Computed values

Crystal  Symmetry  Case  Theory  Remark  Result  lab value
wurtzite-stannite copper zinc tin sulfide  -  niobium-on-tin substitution, substitution level 1/4  DFT (r2SCAN)  -  lattice constant a 7.622 Å; lattice constant b 6.577 Å; lattice constant c 6.289 Å; mean distance from the doped site to its 4 nearest neighbours 2.369 Å; change in volume per atom -0.615 %  -
Cs2TeI4  I4/mmm  Sb substituting for Te, 1 in 4  DFT (r2SCAN)  -  lattice constant a 8.666 Å; lattice constant c 10.11 Å; mean distance from the doped site to its 4 nearest neighbours 3.033 Å; change in volume per atom 0.381 %  -
α-silicon nitride  -  zinc-on-silicon substitution (site 1 of 2), substitution level 1/12  DFT (r2SCAN)  -  lattice constant a 7.827 Å; lattice constant c 5.662 Å; mean distance from the doped site to its 4 nearest neighbours 1.922 Å; change in volume per atom 2.625 %  -
tetragonal TiIrRhIn  I-4m2  scandium-on-titanium substitution, substitution level 1/8  DFT (r2SCAN)  -  lattice constant a 4.249 Å; lattice constant c 6.954 Å; mean distance from the doped site to its 12 nearest neighbours 2.866 Å; change in volume per atom 0.746 %  -
Ruddlesden–Popper Sr3Ti2O7  I4/mmm  -  hybrid DFT (HSE06)  -  lattice constant a 3.893 Å; lattice constant c 20.28 Å  a = 3.9 Å (Ruddlesden-Popper n=2)
orthorhombic InCuHfSe3  Cmcm  lead-on-indium substitution, substitution level 1/6  DFT (r2SCAN)  -  lattice constant a 3.826 Å; lattice constant b 14.33 Å; lattice constant c 10.11 Å; mean distance from the doped site to its 12 nearest neighbours 3.437 Å; change in volume per atom -1.015 %  -
tetragonal PtZnC4N4  P4_2/mcm  germanium-on-carbon substitution, substitution level 1/16  DFT (r2SCAN)  -  lattice constant a 5.388 Å; lattice constant c 13.62 Å; mean distance from the doped site to its nearest neighbour 1.628 Å; change in volume per atom 2.497 %  -
L21 TiFe2Ga  -  -  DFT (r2SCAN)  doubtful: the cell may not be fully relaxed  lattice constant a 5.786 Å  a = 5.854 Å (diffraction)
antiperovskite Ca3SnO  Pm-3m  Na substituting for Ca, 16.7% Na  DFT (r2SCAN)  -  lattice constant a 4.807 Å; mean distance from the doped site to its 2 nearest neighbours 2.558 Å; change in volume per atom -0.655 %  -
tetragonal ScHfZr2  P4/mmm  -  DFT (r2SCAN)  -  lattice constant a 4.537 Å; lattice constant c 4.503 Å  -
rhombohedral LaAlO3  R-3c  C substituting for Al, 1 in 8  DFT (r2SCAN)  -  lattice constant a 5.427 Å; lattice constant c 13.13 Å; change in volume per atom 1.531 %  -
trigonal CoAuCuSn3  P-3m1  -  DFT (r2SCAN)  -  lattice constant a 4.087 Å; lattice constant c 15.85 Å  -